{"formula": "trigonal CsLiGeF6", "sg": "No. 149", "case": "-1.5% equibiaxial strain in (0001)", "xc": "SevenNet-l3i5 (machine-learned potential)", "average volume per atom [A^3/atom]": 17.2}
{"formula": "trigonal MgPb3Sn2S6", "sg": "No. 156", "case": "using the MgPb3Sn2Se6 cell parameters", "xc": "r2SCAN", "average nearest-neighbor distance ⟨dNN⟩ [Å]": 2.816, "average distance from the S site to its 6 nearest neighbors [Å]": 3.028}
{"formula": "orthorhombic Ti2AgAl3", "sg": "No. 65", "case": "-0.75% equibiaxial strain in (010)", "xc": "TM", "density of electronic states g(E) within roughly 0.2 eV on either side of the Fermi level [states/eV per atom]": 0.478, "elastic strain energy [meV atom⁻¹]": 1.409, "average in-plane stress (σxx + σyy)/2 (tensile > 0) [GPa]": -1.697}
{"formula": "TaPd2Al", "sg": "Cmmm", "xc": "OFR2", "average volume per atom [A^3/atom]": 14.9}
{"formula": "tetragonal W2TiB2", "sg": "No. 127", "xc": "MS1", "average volume per atom [A^3/atom]": 11.2}
{"formula": "tetragonal Hf2ZrRh", "sg": "No. 123", "xc": "PBEsol", "remark": "without LO-TO splitting", "highest phonon wavenumber at q = 0 (without LO–TO splitting) [cm^-1]": 189}
{"formula": "InAl4P4Sb", "sg": "R3m", "xc": "PBEsol", "ΔHf [eV atom⁻¹]": -0.37}
{"formula": "Al2PAsO8", "sg": "Cmmm", "xc": "PET-MAD-S 1.6 (machine-learned potential)", "remark": "without LO-TO splitting", "highest phonon wavenumber at q = 0 (without LO–TO splitting) [cm^-1]": 884}
{"formula": "Rh2Sn3Ge", "sg": "Fmm2", "case": "on the lattice of Rh2InSn3", "xc": "PET-OMat-S (machine-learned potential)", "remark": "without LO-TO splitting", "highest phonon wavenumber at q = 0 (without LO–TO splitting) [cm^-1]": 212}
{"formula": "tetragonal MgNbPt2", "sg": "No. 123", "xc": "LAK", "average volume per atom [A^3/atom]": 16.3}
{"formula": "Ag3AuSe2", "sg": "R-3m", "xc": "MACE-MPA-0 (machine-learned potential)", "average volume per atom [A^3/atom]": 30.5, "measured": "Ag3AuSe2 (I4132): volume = 20.62 Å³/atom (diffraction)"}
{"formula": "ZnTe", "xc": "r2SCAN", "average volume per atom [A^3/atom]": 28.5, "measured": "volume = 28.22 Å³/atom (diffraction)"}
{"formula": "monoclinic Ag2Pd2Ni", "sg": "No. 10", "xc": "PBEsol", "average volume per atom [A^3/atom]": 14.6}
{"formula": "trigonal Rh3MgIn2", "sg": "No. 164", "xc": "MS1", "ΔHf [eV atom⁻¹]": -0.56}
{"formula": "rhombohedral MgAcGeBr", "sg": "No. 166", "xc": "DD-PBE0", "theoretical minimum direct band gap [eV]": 1.629}
{"formula": "tetragonal Ca4AsSbO", "sg": "No. 107", "xc": "PBEsol", "remark": "doubtful", "average high-frequency dielectric constant": 8.566, "average κL at room temperature [W m-1 K-1]": 3.308, "basal-plane (⊥ c) lattice thermal conductivity at room temperature [W m-1 K-1]": 3.757, "κL along the c axis at room temperature [W m-1 K-1]": 2.409, "isotopically pure lattice thermal conductivity κ_pure at room temperature, averaged over x, y and z [W m-1 K-1]": 3.334, "direction-averaged n(0)": 2.927}
{"formula": "monoclinic GaAl3P3Sb", "sg": "No. 8", "case": "-2% axial strain in the [010] direction", "xc": "HISS", "remark": "without LO-TO splitting", "highest phonon wavenumber at q = 0 (without LO–TO splitting) [cm^-1]": 441}
{"formula": "AlB2-type CaSi2", "case": "pressure: 5 GPa", "xc": "HISS", "density of electronic states g(E) within roughly 0.2 eV on either side of the Fermi level [states/eV per atom]": 0.402, "mean Fermi velocity ⟨vF⟩ [10⁵ m/s]": 7.302}
{"formula": "orthorhombic Hf2ZrAlC4", "sg": "No. 47", "xc": "PBEsol", "remark": "without LO-TO splitting", "highest phonon wavenumber at q = 0 (without LO–TO splitting) [cm^-1]": 689}
{"formula": "orthorhombic Cd2Zn2S3Se", "sg": "No. 38", "xc": "r2SCAN", "lowest q = 0 optical phonon frequency ν_opt (minus sign if imaginary) [cm^-1]": 41.30, "average κL at room temperature [W m-1 K-1]": 8.923, "isotopically pure lattice thermal conductivity κ_pure at room temperature, averaged over x, y and z [W m-1 K-1]": 9.222}
{"formula": "monoclinic TiAl5", "sg": "No. 12", "xc": "PBEsol+DMFT", "largest lasting magnetic moment of any d shell in the paramagnetic regime [μB]": 0.315, "maximum short-time (τ = 0) d-shell moment [μB]": 1.701, "QP mass enhancement": 1.166}
{"formula": "MgNi2Al", "sg": "P4/mmm", "xc": "AM05", "ΔHf [eV atom⁻¹]": -0.42}
{"formula": "hexagonal Ba3Pb3Sr2Ta4O18", "sg": "No. 174", "xc": "PBEsol", "bulk modulus B0 [GPa]": 90}
{"formula": "Ca4Al6O13", "sg": "I-43m", "xc": "rigid-ion Morse (force field)", "lowest q = 0 optical phonon frequency ν_opt (minus sign if imaginary) [cm^-1]": 65.89}